DFT results

Crystal; Space group; System; lab value; Functional; Remark; Result
TaWN2; Imm2; -; -; LAK; -; "electronic density of states near the Fermi level (within about 0.2 eV) 0.342 states/eV per atom; average electron speed at the Fermi level 5.382 10⁵ m/s"
ordered PbSe0.5Te0.5; R3m; -; PbSe0.5Te0.5 (alloy, Fm-3m): band gap 0.3 eV (300 K, optical gap); HSE06; -; computed Eg (direct) 1.540 eV
MnVAs2Br2; Pm; at 1.5 GPa; -; SevenNet-0 (machine-learned potential); doubtful: it relaxed to a cell whose proportions differ from the given one's by over 8%; cell volume per atom 19.8 A^3/atom
TiAl3O6; R3; biaxial ε∥ = +0.75%, (0001) plane; -; LDA; -; "electronic density of states near the Fermi level (within about 0.2 eV) 0.544 states/eV per atom; spin polarisation in the vicinity of the Fermi level 100 %; largest local magnetic moment (spin contribution) 1.003 μB"
BaHfSn2O7; Imma; -; -; PBEsol; -; cell volume per atom 13.3 A^3/atom
delta′-NbN; P63/mmc; -; -; PBE; -; "electronic density of states near the Fermi level (within about 0.2 eV) 0.200 states/eV per atom; average electron speed at the Fermi level 4.435 10⁵ m/s"
SnO2; R32; -; SnO2 (rutile, P42/mnm): band gap 3.7 eV (0 K); HSE06@PBE; -; computed bandgap 3.71 eV
ScYAl2As4; I4/mmm; -; -; SevenNet-0 (machine-learned potential); -; K0 83 GPa
LiMnSn2F11; C2/m; -; -; PBE+U; -; net magnetic moment μ 0.33 Bohr magnetons per atom
PdTeSe; C2/m; +1.5% uniaxial strain along [010]; -; PBE; -; cell volume per atom 22.9 A^3/atom
CsCl-type NiSi; -; -; NiSi (Pnma): volume 12.15 Å³/atom (diffraction); optB86b-vdW; -; cell volume per atom 11.3 A^3/atom
Ga4N3Sb; P3m1; -; -; LDA; -; ΔEf -0.47 eV/atom
MnZnO2; I41/amd; -; -; PBEsol; -; ΔEf -1.53 eV/atom
InP; -; [110] axis strained uniaxially by -1%; unstrained InP (F-43m): volume 25.41 Å³/atom (diffraction); GFN1-xTB (tight binding); -; cell volume per atom 26.6 A^3/atom
SnSe; -; freestanding sheet, isotropic in-plane strain of -2%; -; SevenNet-0 (machine-learned potential); doubtful; "strain energy per atom 6.285 meV per atom; mean in-plane stress (σxx + σyy)/2 (negative in compression) -1.217 N/m"
ordered BeI1.25Br0.75; P1; -; -; LDA; -; computed bandgap 4.50 eV
ordered Zn0.5Cd0.25Hg0.25Te; P-42m; -; -; PBE; -; electron effective mass m* 0.03 mₑ
NiCu5Al2; R-3m; biaxial ε∥ = -3%, (11-20) plane; -; WC; -; "electronic density of states near the Fermi level (within about 0.2 eV) 0.301 states/eV per atom; strain energy per atom 24.23 meV per atom; mean in-plane stress σ∥ (positive = tensile) -11.61 GPa"
ordered Hf0.5Zr0.5O2; Pmmn; +1.6% [100] uniaxial strain, lateral dimensions fixed; -; SevenNet-l3i5 (machine-learned potential); -; "strain energy per atom 3.057 meV per atom; tension-positive uniaxial stress 5.244 GPa"
AlCo; Pm-3m; in the SiCo lattice; unstrained AlCo (B2, Pm-3m): Young's modulus 294 GPa; MACE-MPA-0 (machine-learned potential); -; "shear modulus (VRH average) 158.7 GPa; VRH-averaged elastic modulus E 403.7 GPa; elastic constant C11 447.8 GPa; elastic constant C12 218.8 GPa; elastic constant C44 197.5 GPa; Voigt-Reuss-Hill Poisson ratio ν_VRH 0.272"
SrInGe; Pnma; -; -; PBE+D3(BJ); -; cell volume per atom 26.7 A^3/atom
LaYAl2O6; I-42m; -; -; r²SCAN+D3(BJ); -; electron effective mass m* 0.62 mₑ
ordered Sc0.5In0.5N; R-3m; [0001] axis strained uniaxially by -3%; -; PBEsol; -; total (electronic + ionic) dielectric constant 40.2
ScCu3In2O6; C2/m; [010] axis strained uniaxially by +0.5%; -; PBEsol; -; electron effective mass m* 0.54 mₑ